Simulation summary

formula & symmetry & system & experiment & functional & remark & result \\
\hline
Cr4MoN3 & P63/mmc & - & - & PET-OMat-S (machine-learned potential) & not the ground state & volume per atom 10.0 Å³/atom \\
KAuSe2 & P4/mbm & - & - & MS1 & - & E$_{f}$ -0.68 eV per atom \\
Mo$_{2}$In$_{2}$C & P6$_{3}$/mmc & - & - & PET-OMAD-S (machine-learned potential) & - & E$_{f}$ -0.08 eV per atom \\
Fr9Bi2Sb & Immm & -0.75% biaxial strain in the (010) plane & - & HISS+SOC & - & calculated band gap 0.00 eV \\
3R-MoSe2 & R3m & -1% uniaxial strain along [0001] & unstrained MoSe2 (P63/mmc): smallest direct gap 1.42 eV (bulk) & vdW-DF-cx & - & calculated minimum direct band gap 1.570 eV \\
CaGeSe$_{2}$ & Fd$\bar{3}$m & - & - & PET-OMat-S (machine-learned potential) & - & longitudinal sound speed in the polycrystalline material 4.657 km/s; polycrystalline shear wave velocity 2.734 km/s; elastic-constant Debye temperature T$_{D}$ 308.5 K \\
wurtzite ZnPo & - & +1% (0001) biaxial strain & - & PET-MAD-S 1.6 (machine-learned potential) & - & E(ε) − E(0) 1.698 meV/atom; half-trace of the in-plane stress tensor (compression negative) 0.841 GPa \\
Sc2FeCo3 & R-3m & -1.6% biaxial strain in the (0001) plane & - & DFT (LDA) & doubtful & magnetocrystalline anisotropy energy E$_{MCA}$ (positive favors an easy axis) -0.028 meV/atom; magnetocrystalline anisotropy constant K (K > 0 for an easy axis) -0.367 MJ/m³; orbital magnetic moment μ$_{L}$ of the most magnetic species 0.044 μB; E(ε) − E(0) 6.334 meV/atom; half-trace of the in-plane stress tensor (compression negative) -5.058 GPa \\
Cr$_{4}$Ge$_{2}$CN & P$\bar{3}$m1 & FM & - & DFT-r2SCAN & - & net spin moment 1.19 μB per atom \\
TiO$_{2}$ & P6$_{3}$/mmc & - & TiO2 (P42/mnm): volume 10.38 Å³/atom (diffraction) & DFT-r2SCAN & - & volume per atom 24.3 Å³/atom \\
Mn$_{5}$Ge$_{3}$ & I4/mcm & - & Mn5Ge3 (hexagonal Mn5Si3 (D8_8) type, P63/mcm): saturation moment per atom 1.56 μB (earlier measurement) & DFT-r2SCAN & - & net spin moment 1.94 μB per atom \\
BaLaFeRuO$_{6}$ & I$\bar{4}$ & - & - & DFT-r2SCAN & - & net spin moment 0.70 μB per atom \\
BaLi2Pd & Cmcm & - & - & DFT-r2SCAN & - & volume per atom 25.5 Å³/atom \\
XeF4 & I4/m & +4.5% shear strain between [001] and [110] & - & PET-MAD-S 1.6+D3(BJ) (machine-learned potential) & - & E(ε) − E(0) 0.044 meV/atom; shearing stress 0.106 GPa \\
MgZn$_{3}$O$_{4}$ & Pm & uniaxial strain ∥ [001]: +0.75% & - & PET-OMat-S (machine-learned potential) & - & E(ε) − E(0) 0.265 meV/atom; longitudinal stress in uniaxial tension (+) or compression (−) 0.920 GPa \\
Cr$_{3}$Pt$_{5}$ & P4/mmm & - & - & PET-OMat-S (machine-learned potential) & doubtful: it relaxed to a cell whose proportions differ from the given one's by over 8%; without LO-TO splitting & ω$_{max}$(Γ) 277 1/cm \\